Calculated properties

crystal & space group & case & method & V/N [Å³ per atom] & experimental value \\
\hline
δ-GaSe & P63mc, hexagonal & -1% uniaxial strain along [11-20] & CHGNet 0.3.0+D3(BJ) (machine-learned potential) & 23.8 & unstrained GaSe (P63mc): volume = 24.41 Å³/atom (diffraction) \\
Sc6Ga2N & Fm-3m, cubic & +0.5% biaxial strain in the (001) plane & DFT (PBEsol) & 18.3 & - \\
ordered ZrTiSi0.25Ge0.75 & I4mm, tetragonal & - & r2SCAN meta-GGA & 18.0 & - \\
Pt2Mo-type MoNi2 & Immm & -4.5% biaxial strain in the (001) plane & r2SCAN meta-GGA & 11.5 & - \\
YScIn2N4 & P2/m, monoclinic & +2.4% biaxial strain in the (001) plane & DFT-LDA & 12.9 & - \\
Ag2ZnSiO4 & Pc, monoclinic & - & r2SCAN meta-GGA & 13.0 & volume = 12.98 Å³/atom (diffraction) \\
ordered Hf0.5Zr0.5Ni2Al & P-6m2, hexagonal & - & HSE06 hybrid DFT & 14.3 & - \\
ZnTe & F-43m & - & bond-order (force field) & 27.4 & volume = 28.22 Å³/atom (diffraction) \\
ordered In3Se0.5S1.5 & Pm, monoclinic & - & HISS & 25.2 & - \\
GeSi3C6 & Cm & at 15 GPa & DFT-LDA & 9.0 & - \\
SnGe8Pb3 & Pmm2, orthorhombic & at 1.5 GPa & DFT (PBEsol) & 27.2 & - \\
Au2Bi2O2SSe & P4mm, tetragonal & - & BEEF-vdW & 19.4 & - \\